Crystal	Space group	Theory	Remark	Mean atomic volume [Å^3/atom]	experimental value
AlB2-type tantalum diboride	-	DFT-PBEsol	-	9	volume 8.90 Å³/atom (diffraction)
Cd6TeSSe4	No. 8	Stillinger-Weber (force field)	-	28	-
Sc6FeSb2	No. 189	SCAN	-	22	volume 21.81 Å³/atom (diffraction)
ZrGe2SiO8	No. 47	AM05	-	10	-
SnGeSi	C2/m	PET-MAD-S 1.6 (machine-learned potential)	-	25	-
tetragonal lead titanate	No. 99	DFT-PBE	doubtful: it relaxed to a cell whose proportions differ from the given one's by over 8%	14	volume 12.68 Å³/atom (298 K, diffraction)
cubic zirconium carbide	-	PET-MAD-S 1.6 (machine-learned potential)	-	13	volume 12.98 Å³/atom (298 K, diffraction)
rock-salt NbC	Fm-3m	DFT-PBEsol	-	11	volume 11.16 Å³/atom (diffraction)
HfZr2Se6	No. 162	PBE+D3(BJ)	-	24	-
Ti2CSi	Pmn21	PET-OMat-S (machine-learned potential)	-	12	-
In3P2Sb	Imm2	PBEsol+D3(BJ)	-	28	-
SrAgAs	No. 194	DFT-r2SCAN	-	25	volume 24.55 Å³/atom (diffraction)
CoCuAl2	Pmn21	PET-OMat-S (machine-learned potential)	-	13	-
zirconium disulfide (ZrS2)	No. 14	DFT-r2SCAN	-	21	-
Ti4CN	I-4m2	DFT-PBEsol	-	13	-
LiAuCuIn	F-43m	PET-OMAD-S (machine-learned potential)	-	15	-
ordered Y2Mg0.5Zn0.5S4	No. 216	rev-vdW-DF2	-	24	-
rhombohedral nickel(II) sulfide	-	SevenNet-l3i5 (machine-learned potential)	-	14	volume 14.02 Å³/atom (diffraction)
Sn2Ge3CSi4	Cm	DFT-r2SCAN	-	21	-
VNbO4	Pmn21	DFT-PBE	doubtful	11	-
Zr4C3N	No. 221	DFT-PBEsol	-	12	-
Rb4SnS4	No. 215	PET-OMat-S (machine-learned potential)	-	35	Rb4SnS4 (P-43n): volume 33.81 Å³/atom (294 K, diffraction)
PdNiSi2	No. 31	PET-OMat-S (machine-learned potential)	-	14	-
Ba3In2O6	I4/mmm	SevenNet-l3i5 (machine-learned potential)	-	18	volume 17.33 Å³/atom (diffraction)
ordered Ti2TaMo0.5W0.5Si4	No. 38	DFT-PBEsol	-	15	-
ordered AgCl0.5I0.5	No. 99	MACE-MPA-0+D3(BJ) (machine-learned potential)	-	25	-
Si2CGe	Pmn21	DFT-PBE	-	15	-
w-boron nitride	-	PBE+D3(BJ)	-	6	BN (F-43m): volume 5.91 Å³/atom (diffraction)
MgIn2TiN4	No. 187	PET-OMat-S (machine-learned potential)	-	14	-
Ag4SO	P-43m	SevenNet-l3i5+D3(BJ) (machine-learned potential)	-	22	-
SiGe7	P-43m	DFT-PBE	-	23	-
hafnium germanate (HfGeO4)	No. 13	PBE+U	-	13	HfGeO4 (I41/a): volume 10.34 Å³/atom (diffraction)